DFT results

| crystal | space group | system | method | remark | calculated band gap [eV] | observed |
|---|---|---|---|---|---|---|
| GeSi3C3Sn | #156 | under biaxial strain of +1.5% in the (0001) plane | DFT (PBEsol) | - | 0.00 | - |
| SnPtSe2S2 | - | ultrathin sheet, isotropic in-plane strain of +1.5% | GLLB-SC | - | 1.50 | - |
| MgSn7O8 | #107 | - | DFT (LDA) | doubtful: the gap is so narrow that the bands may be crossed or inverted | 0.08 | - |
| sodium monosulfide (Na2S) | #225 | - | DFT (LDA) | - | 2.48 | - |
| technetium(IV) oxide (TcO2) | #141 | - | DFT (PBEsol) | - | 0.00 | - |
| SiFe2Al | #225 | - | DFT (PBE) | - | 0.00 | - |
| LiAu6Cd | #123 | [110], [001] shear strain component = +4.5% | DFT (PBEsol) | - | 0.00 | - |
| HfSn2S5Se | - | ultrathin sheet, isotropic in-plane strain of +2.4% | DFT (PBEsol) | - | 0.58 | - |
| AgCu2AuSn2 | #107 | under biaxial strain of +2% in the (100) plane | optB88-vdW | - | 0.00 | - |
| CsPbClBr2 | #123 | - | LAK | - | 2.48 | CsPbClBr2 (alloy, Pnma): band gap = 2.59 eV |
| Ni3Pd | #225 | 4 GPa | DFT (PBE) | - | 0.00 | - |
| GST-124 (GeSb2Te4) | - | ultrathin sheet | HSE03 | - | 0.50 | - |
| SnMgSeTe | P3m1 | - | GW (G₀W₀@PBE) | - | 0.54 | - |
| GaAlInB5N8 | Pm | -0.75% biaxial strain in the (001) plane | HSE06@PBE | - | 3.95 | - |
| Ti2NbN3 | #71 | - | AM05 | - | 0.00 | - |
| Cd8SSe4Te3 | #156 | under biaxial strain of +1% in the (0001) plane | rSCAN | - | 0.43 | - |
| LiC | #71 | +3% uniaxial strain parallel to [001] | PBEsol0 | - | 5.21 | - |
| 36R-ZnS | R3m | - | DFT (PBEsol) | - | 2.10 | ZnS (zinc blende, F-43m): band gap = 3.7 eV |
| Mg5ZnO6 | #8 | - | DFT (PBEsol) | - | 2.62 | - |
| TaReS2Te2 | #187 | - | r2SCAN+rVV10 | - | 0.00 | - |
| InGaSSe | #187 | -2% uniaxial strain parallel to [1-100] | HSE06@PBE | - | 1.44 | - |
| In2GeSiO7 | Cm | - | HSE06@PBE | - | 4.24 | - |
| marcasite-type ruthenium diantimonide | - | - | B3LYP | - | 1.07 | band gap = 0.29 eV (marcasite, single crystal, electrical resistivity) |
| chromium thiobromide (CrSBr) | #59 | 4 GPa | HSEsol | - | 1.47 | CrSBr (Pmmn) at ambient pressure: optical gap = 1.37 eV (20 K, exciton resonance from polarised reflectance) |